Y2RuCoSi2 [P-4m2], neutral Si-on-Co antisite, 24-atom cell / DFT-r2SCAN / average outward breathing displacement of the defect's nearest neighbours: 0.142 Å / greatest distance moved by any host atom: 0.151 Å
L12 CrPt3 [Pm-3m], Ru substituting for Cr, 1 in 8 / DFT-r2SCAN / a-axis length: 3.901 Å / average of the 12 shortest interatomic distances from the doping site: 2.761 Å / atomic volume change ΔΩ/Ω$_0$: 0.564 %
HfRh$_2$Ga [P4/mmm], substitutional Pd on the Rh site (Pd$_{Rh}$), 1 in 16 / DFT-HSE06 / electronic density of states near the Fermi level (within about 0.4 eV): 0.376 states/eV per atom
ordered Ga$_{0.375}$Al$_{0.625}$P$_{0.625}$As$_{0.375}$ [Cm], neutral vacant P site (Va$_{P}$) (site 4 of 5), 32-atom cell, from the pure elements / DFT-HSE06 (remark: doubtful: it includes the strain energy of another functional's geometry) / E$_{form}$: 4.4 eV
ZrTaSi [P4/nmm], (1 0 0) facet, 5.7 Å film / DFT (LDA) (remark: doubtful: it includes the strain energy of another functional's geometry) / surface energy σ: 2.7 J m⁻²
Ni$_2$Co$_4$PdPt [Pm] / EAM (force field) / E$_{mix}$ (ref. NiCo$_2$Pd and NiCo$_2$Pt, both P3m1): 14.4 meV per atom
K2MgSnTe4 [I-42m] / DFT-HSE06 / theoretical minimum vertical band gap: 1.903 eV
ScTaRuFe [F-43m] / DFT-PBEsol / VRH Poisson's ratio: 0.298 / polycrystalline longitudinal sound velocity: 5.608 km/s / shear sound speed (polycrystalline): 3.007 km/s / elastic Debye temperature θ$_D$: 407.0 K
Ca4Au5Si3 [Cm] / HLE17 / electronic density of states near the Fermi level (within about 0.4 eV): 0.311 states/eV per atom
Ba$_2$PdAu$_6$Si [R-3m] / DFT-PBEsol / softest optical mode frequency at q = 0 (negative if unstable): 29.20 cm-1
BaTiBi$_3$ [P6$_3$/mmc], (10-10) facet, 6.5 Å film / DFT-r2SCAN / electron work function: 3.8 eV
GaAl6PAs6 [R3m], neutral P-on-Al antisite (site 5 of 6), 42-atom cell, from the pure elements / DFT-r2SCAN / E$_{form}$: 3.2 eV
In$_3$Ga$_3$P$_2$Sb$_2$As$_2$ [C2] / MACE-MPA-0+D3(BJ) (machine-learned potential) / B$_0$: 61 GPa
ZrNi2Si2 [I4/mmm] / DFT-PBEsol / formation energy from the elements: -0.9 eV per atom
SrY2F8 [C2] / DFT (LDA) / cell volume per atom: 12 Å^3/atom
TiMoSi [P-62m] / DFT-HSE06 (remark: doubtful: it includes the strain energy of another functional's geometry) / formation energy from the elements: -0.6 eV per atom
ZrMo4 [I4/m], (100) surface, 10.7 Å film / DFT-r2SCAN / electron work function: 4.3 eV
WTiSi$_2$C$_4$ [P3m1], (11-20) facet, 7.9 Å film / DFT-PBEsol / electronic density of states near the Fermi level (within about 0.2 eV): 0.289 states/eV per atom
Ba6Sn3AlIn2 [Cm] / PET-OMat-S (machine-learned potential) / shear sound speed (polycrystalline): 1.255 km/s / elastic Debye temperature θ$_D$: 116.6 K
PtPS [P2$_1$3] / MS-B86bl (remark: doubtful: it includes the strain energy of another functional's geometry) / formation energy from the elements: -0.3 eV per atom
Zr2CoSi [Pmc21] / r2SCAN+rVV10 / electronic density of states near the Fermi level (within about 0.2 eV): 0.901 states/eV per atom
ScInGaN$_3$ [C2], neutral vacant In site (Va$_{In}$) (site 1 of 2), 36-atom cell / DFT (LDA) (remark: doubtful: the moment doesn't fit the electron count, so bands are partly filled on this k-mesh) / net spin magnetic moment per cell: 1.133 μB / maximum spin magnetic moment on a single atom: 0.230 μB
ordered In$_{0.6}$Al$_{0.4}$P$_{0.2}$Sb$_{0.8}$ [R3m], (11-20) facet, 6.6 Å film / HSE12s / ionisation energy: 5.3 eV
wurtzite-derived Zn$_2$PN$_3$, substitutional Ge on the P site (Ge$_{P}$), 1 in 6 / DFT-HSE06 / theoretical widest band gap in the vicinity of the Fermi level: 3.884 eV / theoretical energy separation between the highest filled and lowest empty states: 0.000 eV [lab value: undoped Zn2PN3 (Cmc21): band gap 3.8 eV (powder, 295 K, diffuse reflectance)]